Calculated properties

According to PBEsol, LaTeSe2O(100) surface in P4/nmm, no. 129 (4.1 Å thin film) has an average DOS within approximately ±0.2 eV of the Fermi level of 0.445 states/eV per atom.
According to HSE06, Na2HOBr(010) surface in P21/m, no. 11 (5.6 Å thin film) has a distance between the top and bottom atomic planes of the slab of 4.878 Å and a minimum atomic pair distance r_min of 0.955 Å.
At the HSE06 level, a Ni atom occupying a Pt lattice site (Ni_{Pt}) in Mg2PtPd in Cmmm, no. 65 (1 of 8 replaced) shows an average DOS within approximately ±0.4 eV of the Fermi level of 0.205 states/eV per atom.
At the r2SCAN level, Fe2Ir(001) surface in C2/m, no. 12 (11.7 Å thin film) shows a magnetization M of 2.3 Bohr magnetons per atom.
At the PBEsol level, Ba substituting for K in KNaLi2S2 in P4mm (1 in 4) shows a ΔE_sub of 0.3 eV.
At the SCAN level, ordered Sc2Te2.5Se0.5 in C2, no. 5 (remark: doubtful: it includes the strain energy of another functional's geometry) shows an enthalpy of formation of -1.4 eV per atom.
At the PBEsol level, the (110) surface of Cs2TaF2Br4 in C2/m (18.3 Å film) shows an average DOS within approximately ±0.2 eV of the Fermi level of 0.508 states/eV per atom.
At the HSE06 level, SrCaNi4Sn2 in P-6m2 shows an average DOS within approximately ±0.4 eV of the Fermi level of 0.437 states/eV per atom, a GH of 31.38 GPa, a Hill-averaged Young's modulus of 81.45 GPa, a c11 of 167.7 GPa, a c12 of 78.81 GPa and a c13 of 20.91 GPa.
According to r²SCAN+rVV10, CoNi3Cu2(110) surface in P4mm, no. 99 (3.5 Å thin film) has an average DOS within approximately ±0.2 eV of the Fermi level of 0.919 states/eV per atom and a maximum spin magnetic moment on a single atom of 2.082 μB.
At the r²SCAN+SOC level, MgLa2Rh3Ge4 in P-4m2, no. 115 shows an average DOS within approximately ±0.4 eV of the Fermi level of 0.584 states/eV per atom.
At the MACE-MPA-0 (machine-learned potential) level, a neutral vacancy on the Ir sublattice (V_{Ir}) (13-fold site) in TaIr3Al2 in P4/mmm, no. 123 (24-atom supercell, referenced to the pure elements) shows a formation energy E_f of 2.7 eV.
According to rVV10, a 2D form of CrPd2O6 in C2/m, no. 12 (3-layer stack) has a magnetization M of 0.2 Bohr magnetons per atom.
According to N12, Zr2NiP2(11-20) surface in P63/mmc, no. 194 (3.7 Å thin film) has an average DOS within approximately ±0.2 eV of the Fermi level of 0.817 states/eV per atom.
At the SOGGA level, Cu substituting for Ni in RhNiSi2 in P4mm (1 in 8) shows an average DOS within approximately ±0.4 eV of the Fermi level of 0.347 states/eV per atom.
At the PBEsol level, Fe3GaAl2 in P4/mmm, no. 123 shows a polycrystalline transverse sound velocity of 3.865 km/s and a Debye temperature (elastic) of 566.6 K.
According to PBEsol+DMFT, WCoGe(10-10) surface in P-62m, no. 189 (10.4 Å thin film) has a largest screened d-shell local moment in the paramagnetic phase of 0.361 μB and an instantaneous d-shell moment (maximum over sites) of 1.479 μB.
According to r2SCAN, a Zn atom occupying a Ga lattice site (Zn_{Ga}) (site 4 of 5) in InGa5PAs5 in Pm, no. 6 (1 of 10 replaced) has a ΔE_sub of 0.8 eV.
At the PBEsol level, ytterbium orthovanadate(110) surface in I41/amd, no. 141 (7.4 Å thin film) shows a WF of 7.2 eV.
At the HSE06 level, a Ga atom occupying a Si lattice site (Ga_{Si}) in Al2SiO5 in Pnnm, no. 58 (1 of 4 replaced) shows a computed widest gap in the density of states around EF of 3.979 eV, a computed energy gap between occupied and unoccupied states of 2.555 eV, a total spin moment per cell of 1 μB and a maximum spin magnetic moment on a single atom of 0.597 μB. Experiment gives undoped Al2SiO5 (andalusite, Pnnm) a band gap of 9.2 eV (300 K, normal-incidence specular reflectance).
At the PBEsol level, the (101) surface of PtAu in P4/nmm (10.6 Å film) shows a mean NN distance of 2.717 Å, a distance between the top and bottom atomic planes of the slab of 9.897 Å and a minimum atomic pair distance r_min of 2.631 Å.
At the MS0 level, La2NiO4 in Cmce shows an average DOS within approximately ±0.4 eV of the Fermi level of 0.162 states/eV per atom, a near-EF spin polarization of -54.99 % and a maximum spin magnetic moment on a single atom of 1.664 μB. Experimentally, it has an ordered moment of 1.7 μB (for Ni, roughly, by neutron diffraction).
At the r2SCAN level, FeNi5W2 in I4/mmm shows a computed Eg of 0.0 eV.
At the r2SCAN level, a (100) film of HfTiV2O8 (about 10 Å thick (on the ordered crystal's own axes), with S for the outermost O) shows a WF of 6.5 eV.
According to HSE06, a neutral vacancy on the Mn sublattice (V_{Mn}) in HfMnO4 in P2/c, no. 13 (supercell size: 24 atoms) (remark: not the ground state; doubtful) has a computed widest gap in the density of states around EF of 0.877 eV, a computed energy gap between occupied and unoccupied states of 0.595 eV, a total spin moment per cell of 5 μB and a maximum spin magnetic moment on a single atom of 2.880 μB.